DFT results

compound  symmetry  system  method  remark  result  lab value
triclinic In4YGaAl6N12  P1, No. 1  -  PET-MAD-S 1.6+D3(BJ) (machine-learned potential)  -  Voigt–Reuss–Hill shear modulus 83.49 GPa; VRH Young's modulus 216.1 GPa; highest Gamma-point phonon wavenumber of the calculated cell 782.0 cm-1; mixing enthalpy with respect to Cm In2GaAl3N6 and Cm In2YAl3N6 0.673 meV per atom  -
monoclinic ordered Ge1.5Sn1.5N4  Pm, No. 6  Al-on-Ge substitution (Al(Ge)) (site 1 of 3), 1 in 6  PBEsol  -  calculated largest energy gap near the Fermi level 0.775 eV; calculated E_gap (HOMO-LUMO) 0.000 eV  -
(100) ferroelectric orthorhombic ZrO2 surface  -  7.9 Å film  HSE06@PBE  -  CBM depth below vacuum 3.05 eV  ZrO2 (phase not stated): electron affinity = 2.4 eV
Pb6SSe3Te2  P3m1  In substituting for Pb (site 6 of 6), 1 in 18  r2SCAN+rVV10  -  maximum atom-resolved spin moment 0.209 μ_B  -
wurtzite GaN  P63mc  (10-10) surface, 11.2 Å film  HSE06@PBE  -  CBM depth below vacuum 3.89 eV  electron affinity = 4.06 eV ((10-10) face, scanning tunnelling spectroscopy in vacuum)
(110) orthorhombic FeCo2NiB2 surface  Fmm2, No. 42  7.2 Å film  optB86b-vdW  -  mean density of states in a window of roughly ±0.2 eV centred on EF 0.937 states/eV per atom; spin polarization P close to the Fermi level -51.70 %; maximum atom-resolved spin moment 2.539 μ_B  -
rhombohedral GeSb2SeTe3  R3m, No. 160  sheet, 1 layer  r2SCAN+rVV10  doubtful  ionization potential 4.83 eV  -
cubic ordered Cd0.5Zn0.5In2O4  F-43m, No. 216  neutral Zn-on-In antisite (Zn(In)), 28-atom cell  PBE  -  mean outward NN displacement Δr around the defect -0.054 Å; displacement d_max of the most displaced host atom 0.091 Å  -
(110) B2 HfRu surface  Pm-3m, No. 221  11.3 Å film  LDA  -  E_vac − EF 4.60 eV  -
(100) monoclinic Co2Al3 surface  C2/m, No. 12  11.1 Å film  PBE  -  mean density of states in a window of roughly ±0.2 eV centred on EF 0.586 states/eV per atom  -
(11-20) trigonal ordered Mg0.5Cd0.5S0.5Se0.5 surface  P3m1, No. 156  8.3 Å film  PBEsol  -  ionization potential 6.11 eV  -
PtNi2  -  (110) film, about 8 Å thick ({100} on the underlying cubic axes), with Pd for the outermost Pt  LDA  -  mean density of states in a window of roughly ±0.2 eV centred on EF 1.783 states/eV per atom; spin polarization P close to the Fermi level -60.32 %; maximum atom-resolved spin moment 0.718 μ_B  -
(10-11) trigonal CaAl2Ge2 surface  P-3m1, No. 164  13.0 Å film  PET-OMat-S (machine-learned potential)  -  E_surf 0.86 J/m^2  -
tetragonal WMnAs  P4/nmm, No. 129  -  PBE  -  c33 414.2 GPa; c44 50.91 GPa; Hill-averaged Poisson ratio 0.415  -
high-temperature clinoenstatite (MgSiO3)  -  (001) facet, 9.9 Å film  PBE  -  ionization potential 6.16 eV  -
MgCdZnO3  P3m1  neutral O vacancy (next to 3 Cd and 3 Zn), 24-atom cell  PBEsol  -  mean outward NN displacement Δr around the defect -0.041 Å; displacement d_max of the most displaced host atom 0.153 Å  -